{"formula": "Co3LuB2", "sg": "P6/mmm, #191", "case": "in the unit cell of LuOs3B2", "xc": "PW91", "N(E) within ~0.2 eV of EF [states/eV per atom]": 0.551, "DOS spin polarization near EF [%]": -2.31, "largest on-site spin moment [μB]": 0.239}
{"formula": "Sb4SeS", "sg": "Pc, #7", "case": "in the unit cell of Bi4SeS", "xc": "PBEsol", "⟨dNN⟩ [Å]": 2.664, "mean distance between the Sb site and its first-shell neighbors [Å]": 3.174}
{"formula": "InSb3Se6", "sg": "R3m, #160", "xc": "PBE+D3", "remark": "doubtful: it includes the strain energy of another functional's geometry", "formation energy per atom [eV per atom]": -0.3}
{"formula": "FeLi2Na4O4", "sg": "P42/nmc, #137", "xc": "r2SCAN", "total magnetic moment per atom [μ_B/atom]": 0.4}
{"formula": "Ag2CuTeS3I", "sg": "Cm, #8", "xc": "PBE", "wavenumber of the lowest-lying optical phonon at the Brillouin zone centre (negative if imaginary) [cm⁻¹]": 26.48}
{"formula": "ZrSnSe4", "sg": "Cmmm", "xc": "WC", "N(E) within ~0.2 eV of EF [states/eV per atom]": 0.201}
{"formula": "Gd2MnCoPb2", "sg": "P-4m2", "xc": "PBEsol", "calculated bandgap [eV]": 0.0}
{"formula": "Ba2H3NO6", "sg": "P-62m", "case": "+3.6% biaxial strain in the (0001) plane", "xc": "GW (G₀W₀@PBE)", "calculated min. direct gap [eV]": 6.166}
{"formula": "Al4W", "sg": "Cm, #8", "case": "(010)-plane biaxial strain: -0.5%", "xc": "PBE", "unit-cell edge length a [Å]": 5.252, "b-axis length [Å]": 17.87, "lattice constant c [Å]": 5.217, "crystal density [g/cm^3]": 6.028, "⟨dNN⟩ [Å]": 2.622, "shortest bond length from W to its first coordination sphere [Å]": 2.548, "experiment": "unstrained Al4W (Cm): density = 6.04 g/cm³ (X-ray)"}
{"formula": "Sn2Co3Mn3", "sg": "P4mm, #99", "case": "under uniaxial strain of +2.25% in the [100] direction, other dimensions fixed", "xc": "PBEsol", "remark": "not the ground state", "total magnetic moment per atom [μ_B/atom]": 1.4}
{"formula": "AuAg9In2", "sg": "P4/mmm", "xc": "LDA", "remark": "doubtful: it includes the strain energy of another functional's geometry", "formation energy per atom [eV per atom]": 0.0}
{"formula": "LiPtSi", "sg": "F-43m, #216", "xc": "SCAN", "calculated bandgap [eV]": 0.0}
{"formula": "Sc2Ge2Te5", "sg": "P3m1, #156", "case": "P3m1-ordered, unlike-pair fraction 14%", "xc": "LDA", "calculated bandgap [eV]": 0.0}
{"formula": "GaInBi2O6", "sg": "P-6m2, #187", "xc": "r2SCAN", "remark": "doubtful: it includes the strain energy of another functional's geometry", "formation energy per atom [eV per atom]": -1.5}
{"formula": "SrBa3Si8", "sg": "R32, #155", "case": "(11-20)-plane biaxial strain: -0.8%", "xc": "PBEsol", "lattice constant c [Å]": 11.42, "crystal density [g/cm^3]": 4.194, "⟨dNN⟩ [Å]": 2.694, "shortest bond length from Sr to its first coordination sphere [Å]": 3.265, "longest Sr–X distance (X = first-shell neighbor) [Å]": 3.303, "strain perpendicular to the (11-20) plane [%]": 0.480}
{"formula": "WNbTaC3", "sg": "P3m1, #156", "xc": "PBE", "formation energy per atom [eV per atom]": -0.4}
{"formula": "rhombohedral Al4C3", "sg": "R-3m", "case": "+3% biaxial strain in the (0001) plane", "xc": "WC", "volume per atom [A^3/atom]": 12, "experiment": "unstrained Al4C3 (R-3m): volume = 11.42 Å³/atom (diffraction)"}
{"formula": "TiZrBa2O6", "sg": "Fm-3m, #225", "xc": "SCAN", "hole effective mass mh* harmonically averaged over directions [m₀]": 1.215}
{"formula": "β-Si3N4", "case": "initial symmetry P63/m", "xc": "LDA", "energy relative to the I-43d phase [meV atom⁻¹]": -77.42}
{"formula": "AlPO4", "sg": "I-4, #82", "xc": "PBEsol", "remark": "doubtful: it includes the strain energy of another functional's geometry", "energy relative to the P3121 phase [meV atom⁻¹]": -3.11}
{"formula": "WSSe", "sg": "P-6m2, #187", "case": "(0001)-plane biaxial strain: -2%", "xc": "GFN1-xTB (tight binding)", "strain energy Es [meV atom⁻¹]": 9.883, "average in-plane normal stress (+ tensile, − compressive) [GPa]": -4.700}
{"formula": "NiNbSi2", "sg": "Pmm2, #25", "xc": "PBEsol", "N(E) within ~0.4 eV of EF [states/eV per atom]": 0.447}
{"formula": "NiPdRuSi6", "sg": "I4mm, #107", "xc": "SevenNet-0 (machine-learned potential)", "volume per atom [A^3/atom]": 15}
{"formula": "CoFe", "sg": "Cmmm", "xc": "PBEsol", "total magnetic moment per atom [μ_B/atom]": 2.2, "experiment": "CoFe (ordered CsCl type, Pm-3m): saturation moment per atom = 2.5 μB (298 K, atomically ordered, approximate value)"}
{"formula": "Ni2PdCo", "sg": "Pmm2, #25", "xc": "PBEsol", "volume per atom [A^3/atom]": 12}
{"formula": "W2MoGeSi5", "sg": "Cm", "xc": "SevenNet-0 (machine-learned potential)", "bulk modulus K [GPa]": 203}
{"formula": "rock-salt GeSe", "sg": "Fm-3m, #225", "case": "0.5 GPa", "xc": "MACE-MPA-0 (machine-learned potential)", "volume per atom [A^3/atom]": 23, "experiment": "GeSe (Pnma) at ambient pressure: volume = 22.57 Å³/atom (diffraction)"}
{"formula": "HfZr2TiO8", "sg": "Cmmm", "case": "-3% biaxial strain in the (001) plane, other dimensions held", "xc": "PBE", "static dielectric constant": 51}
{"formula": "fluorite-type SiO2", "sg": "Fm-3m, #225", "xc": "PBE", "calculated bandgap [eV]": 1.7, "experiment": "SiO2 (quartz, P3121): band gap = 9.0 eV (approximate)"}
{"formula": "Ti2SrBaO6", "sg": "P4mm, #99", "case": "uniaxial strain ε = +1.6% along [110]", "xc": "PBEsol", "electron band mass [m₀]": 0.58}
{"formula": "TiMoW2Si5", "sg": "Cm, #8", "xc": "PET-MAD-S 1.6 (machine-learned potential)", "formation energy per atom [eV per atom]": -0.3}
{"formula": "zinc-blende BP", "sg": "F-43m", "case": "-4.5% biaxial strain in the (111) plane, other dimensions held", "xc": "PBE0", "calculated min. direct gap [eV]": 4.368, "experiment": "BP (F-43m): smallest direct gap = 4.25 eV (film, photo- and electroreflectance)"}